Computed values

According to mBEEF, orthorhombic Ca₂CuO₃ (No. 71) has an electronic DOS in a window of about ±0.2 eV centered on the Fermi energy of 0.115 states/eV per atom.
At the r²SCAN level, cristobalite-type BPO₄ (pressurized to 8 GPa) shows a G_VRH of 72.96 GPa, an E_Hill of 173.9 GPa, an elastic constant C11 of 185.9 GPa, an elastic constant C12 of -15.31 GPa and an elastic constant C13 of 90.03 GPa.
At the r²SCAN level, rhombohedral Na₂TaBiO₆ (No. 146) (ε_biax = -0.8% in the (101̄0) plane) shows a V/N of 12.3 Å³ per atom.
At the SevenNet-l3i5 (machine-learned potential) level, monoclinic SnLa₂TiO₆ (No. 14) shows a V/N of 14.5 Å³ per atom.
According to r2SCAN+SOC, orthorhombic GeS₂ (No. 43) has a V/N of 27.8 Å³ per atom. Experiment gives it a volume of 24.82 Å³/atom (diffraction).
According to HLE17, tetragonal Lu₂TaNbO₈ (No. 82) has a hole effective mass (harmonic mean over directions) of 2.393 m₀.
According to GGA-PBEsol, A15 V₃Ga (ε_biax = +1.5% in the (001) plane) has an electronic DOS in a window of about ±0.2 eV centered on the Fermi energy of 1.670 states/eV per atom, a strain-induced change in total energy of 1.676 meV/atom and a ⟨σ∥⟩ (tension positive) of 2.206 GPa.
According to r²SCAN, orthorhombic TaZrWSi₆ (No. 42) has a V/N of 14.8 Å³ per atom.
At the rVV10 level, Pt2Se3Te (P3m1) (-2% uniaxial strain along [1-100]) shows a V/N of 22.8 Å³ per atom.
According to r²SCAN, trigonal Mg₂ZnO₃ (No. 156) (pressurized to 12 GPa) has a Tr(κL)/3 at 300 K of 34.87 W m-1 K-1, a lattice thermal conductivity κ⊥ (normal to c) at 300 K of 31.00 W m-1 K-1, a lattice thermal conductivity κL along c at 300 K of 42.59 W m-1 K-1 and a directionally averaged lattice thermal conductivity at 300 K without isotope scattering of 36.59 W m-1 K-1.
At the HSE level, tetragonal IrO₂ (No. 136) (-2% uniaxial deformation along [100]) (remark: without LO-TO splitting) shows a highest phonon wavenumber at q = 0 (without LO–TO splitting) of 777 cm-1. Experiment gives unstrained IrO2 (rutile, P42/mnm) a highest zone-centre phonon of 752 cm⁻¹ (A1g, highest of Raman-active modes only, Raman scattering).
At the GW (G0W0@r2SCAN) level, orthorhombic SrCa₂SSe₂ (No. 71) (-3.6% biaxial strain in (001), no Poisson relaxation) shows a calculated minimum direct band gap of 4.113 eV.
At the PET-OMAD-S (machine-learned potential) level, hexagonal CsCdP (No. 187) shows an elastic constant C44 of 11.63 GPa, a VRH Poisson's ratio of 0.218, a longitudinal sound speed in the polycrystalline material of 3.184 km s⁻¹, an isotropic aggregate VS of 1.911 km s⁻¹ and a Debye temperature derived from elastic moduli of 198.8 K.
According to HSE, rhombohedral Cd₂GaBiO₆ (No. 146) has a wavenumber of the lowest-lying optical phonon at the Brillouin zone centre (negative if imaginary) of 93.03 cm-1.
At the rigid-ion Morse (force field) level, tetragonal MgZnO₂ (No. 123) (-0.5% uniaxial deformation along [110]) shows a strain-induced change in total energy of 0.182 meV/atom and a uniaxial normal stress (compression negative) of -1.264 GPa.
According to HSE, Ba3O2Te (P-3m1) has an E_form of -2.23 eV per atom.
According to GGA-PBEsol, rhombohedral BaPdNiGa (No. 160) has an elastic constant C13 of 30.34 GPa, an elastic constant C33 of 90.85 GPa, an elastic constant C44 of 12.46 GPa, a free-carrier plasma energy averaged over all directions of 4.069 eV, an in-plane Drude plasma frequency of 4.719 eV and a ⟨ρλ⟩ (orientational average) of 15.48 10⁻¹⁶ Ω m².
At the DD-r2SCANH level, monoclinic Rb₂Zn₂OSe₂ (No. 12) (+1% uniaxial deformation along [100]) shows a calculated minimum direct band gap of 3.870 eV.
According to TM, orthorhombic Al₅As₃Sb₂ (No. 44) has a calculated minimum direct band gap of 0.665 eV.
According to GGA-PBEsol, orthorhombic SrPdAu₄ (No. 38) has an electronic DOS in a window of about ±0.4 eV centered on the Fermi energy of 0.271 states/eV per atom.
According to r²SCAN, tetragonal Rb₂ZnF₄ (No. 139) (keeping the Rb₂CdF₄ lattice) has a calculated VBM–CBM gap of 4.83 eV.
According to r²SCAN, Lu3Cu2AgO6 (C2/m) has an ω_max(Γ) of the simulation cell of 664.6 cm-1 and an enthalpy of mixing ΔH_mix from the R3̄m end members LuCuO₂ and LuAgO₂ of 15.10 meV/atom.
At the HSE level, Ti2CN (I41/amd) shows a V/N of 9.6 Å³ per atom.
According to HSE, RbAgH2Br4 (I222) has a calculated VBM–CBM gap of 4.29 eV.
According to r²SCAN, cubic MoSi (No. 221) (remark: without LO-TO splitting) has a highest phonon wavenumber at q = 0 (without LO–TO splitting) of 285 cm-1.
At the GGA-PBEsol level, orthorhombic HfTiN₂ (No. 59) shows a wavenumber of the lowest-lying optical phonon at the Brillouin zone centre (negative if imaginary) of 127.9 cm-1.
At the HSE level, Ge8SiC (Imm2) (-3.6% biaxial strain in the (001) plane, other dimensions held) shows a strain-induced change in total energy of 36.46 meV/atom and a ⟨σ∥⟩ (tension positive) of -8.727 GPa.
At the GGA-PBEsol level, cubic In₄SbAs₃ (No. 221) shows an electronic DOS in a window of about ±0.4 eV centered on the Fermi energy of 0.526 states/eV per atom, an ω_max(Γ) of the simulation cell of 175.9 cm-1 and an enthalpy of mixing ΔH_mix from the Fm3̄m end members InAs and InSb of 36.61 meV/atom.
At the r²SCAN level, orthorhombic ZrMoGe₄ (No. 65) shows a mass per unit volume of 7.992 g/cm^3, an average distance from each atom to its closest neighbor of 2.786 Å, a unit-cell parameter a of 4.834 Å, a lattice parameter b of 8.542 Å, a unit cell dimension c of 4.807 Å and an avg. NN distance at the Zr site (10 neighbors) of 2.806 Å.
At the GGA-PBEsol level, triclinic ScPdF₆ (No. 2) shows an electronic DOS in a window of about ±0.2 eV centered on the Fermi energy of 0.547 states/eV per atom.
At the GGA-PBEsol level, monoclinic CdZn₄O₅ (No. 12) (keeping the MgZn₄O₅ lattice) shows a calculated minimum direct band gap of 1.099 eV.
At the WC level, orthorhombic SnGe₅C₂ (No. 35) (pressurized to 8 GPa) shows an electronic DOS in a window of about ±0.2 eV centered on the Fermi energy of 0.186 states/eV per atom.